First-principles data

formula, space group, case, method, remark, theoretical VBM–CBM gap [eV], expt.
tetragonal AgCoP (silver cobalt phosphide), P4/nmm, -, PBEsol+DMFT, -, 0.00, -
cubic Mg-Cu-Sn compound MgCuSn, F-43m, -, AM05+SOC, -, 0.00, -
TaWPt6, P-6m2, -, HSE06 hybrid DFT, -, 0.00, -
tetragonal Ir₂Si (iridium silicide), I4/mmm, cell parameters taken from Pt₂Si, HSE06 hybrid DFT, -, 0.00, -
Fe6Ni3Si2Ge, Imm2, -, HSE06 hybrid DFT, -, 0.00, -
hexagonal RbKHgP (rubidium potassium mercury phosphide), P6₃mc, -, HSE06 hybrid DFT, -, 0.00, -
rhombohedral Ta-Ir-Co-Al compound TaIrCoAl, R3m, -, HISS, -, 1.31, -
tetragonal LuScCu₂O₂Te₂, P4mm, cell parameters taken from LuScCu₂O₂Se₂, TASK, -, 1.39, -
trigonal Cd₅HgSe₆ (cadmium mercury selenide), P31m, -, mBEEF, -, 0.93, -
trigonal Cu₂GaAlO₄ (copper gallium aluminum oxide), P-3m1, P = 4 GPa, HSEsol, -, 2.94, "CuAl0.5Ga0.5O2 (alloy, R-3m) at ambient pressure: band gap 2.84 eV (optical absorption)"
monoclinic Ga₃PAsSb, Cm, cell parameters taken from In₃PAsSb, vdW-DF-cx, -, 0.00, -
orthorhombic InAl₂SbAs₂, Immm, -, HISS+SOC, -, 0.00, -
monoclinic Ba₂LaNbO₆ (barium lanthanum niobium oxide), C2/m, "uniaxial ε_[010] = +2%, ε_⊥ = 0", DD-RSH-CAM+SOC, -, 5.72, -
rhombohedral Pb₃CdSe₂Te₂, R3m, -, GW (G0W0 from r²SCAN), -, 0.91, -
orthorhombic Cu₂SiSe₃, Imm2, P = 2 GPa, HSE06 hybrid DFT, doubtful, 0.64, -
trigonal BaRh₂O₆ (barium rhodium oxide), P-31m, cell parameters taken from CaRh₂O₆, HSE06 hybrid DFT, -, 0.00, -
AlBP2, R3m, -, HSE06 hybrid DFT, -, 1.30, -
HfPtAl, P63/mmc, -, AM05, -, 0.00, -
trigonal Cd₂HgZn₃S₆ (cadmium mercury zinc sulfide), P3m1, -, HSE06 hybrid DFT, -, 1.90, -
tetragonal Sr-Cu-In compound SrCu₂In₂, I4/mmm, -, HSE06 hybrid DFT, -, 0.00, -
tetragonal Mo-Ru-Au compound MoRuAu, I4mm, -, DFT (PBEsol), -, 0.00, -
TaNb2Ti2N5, P3m1, -, HSE06 hybrid DFT, -, 0.00, -
BeO, P42/mnm, +2.4% biaxial strain in the (001) plane, HSE06 hybrid DFT, -, 8.76, unstrained BeO (P63mc): band gap 10.6 eV
tetragonal V-Ni-Sn compound VNi₆Sn, P4/mmm, -, r2SCAN meta-GGA, -, 0.00, -
monoclinic Ag-Al compound Ag₂Al₅, C2/m, -, DFT (PBEsol), -, 0.00, -
B1 calcium telluride, -, +4.5% isotropic strain within the (110) plane, HSE06 hybrid DFT, -, 2.24, unstrained CaTe (Fm-3m): optical gap 4.1 eV
orthorhombic K₂TlCl₃ (potassium thallium chloride), Immm, +0.5% isotropic strain within the (100) plane, HSE06 hybrid DFT, -, 4.91, -
orthorhombic copper scandium oxide, Pna2₁, -, B1WC, -, 2.62, CuScO2 (phase not stated): optical gap 3.3 eV
rhombohedral GaAlPAs, R3m, -, DFT-LDA, -, 1.22, -
rhombohedral CoIr₃Sb₄Te₄, R3, +2.4% isotropic strain within the (0001) plane, r2SCAN meta-GGA, -, 0.64, -
monoclinic Mn-Pt compound MnPt₅, P2/m, -, HSEsol, -, 0.00, -
cubic Li-Pd-Ga compound LiPdGa₂, Fm-3m, -, HSE06 hybrid DFT, -, 0.00, -